According to PBE+U, Na2FeGaF7 (space group Imma) has a volume of 13.4 Å³/atom.
According to CHGNet 0.3.0 (machine-learned potential), Ti$_{5}$Si$_{3}$C (space group P6$_{3}$/mcm, hexagonal) (biaxial ε$_{∥}$ = +0.5%, (0001) plane) has a volume of 14.1 Å³/atom.
At the MACE-MPA-0 (machine-learned potential) level, BiFe$_{2}$KAs (space group I4mm, tetragonal) (biaxial ε$_{∥}$ = +1.5%, (100) plane) shows a volume of 22.7 Å³/atom.
At the PBEsol level, Ba3SrTa2O9 (space group P-3m1) (+1.6% biaxial strain in the (11-20) plane) shows a volume of 15.7 Å³/atom. Experiment gives unstrained Ba3SrTa2O9 (P63/mmc) a volume of 16.34 Å³/atom (diffraction).
At the WC level, bcc V (external pressure of 6 GPa) shows a volume of 12.6 Å³/atom. Measurements on V (Im-3m) at ambient pressure find a volume of 13.85 Å³/atom (diffraction).
At the PBE+D3(BJ) level, ReSeTe (space group P$\bar{6}$m2, hexagonal) shows a volume of 21.6 Å³/atom.
At the PBE level, Mn$_{2}$LaSi$_{2}$ (space group I4/mmm, tetragonal) shows a volume of 17.1 Å³/atom. Measurements on Mn2LaSi2 (I4/mmm) find a volume of 18.03 Å³/atom (diffraction).
According to PBE, Al$_{2}$GaAs$_{3}$ (space group I$\bar{4}$m2, tetragonal) has a volume of 23.7 Å³/atom.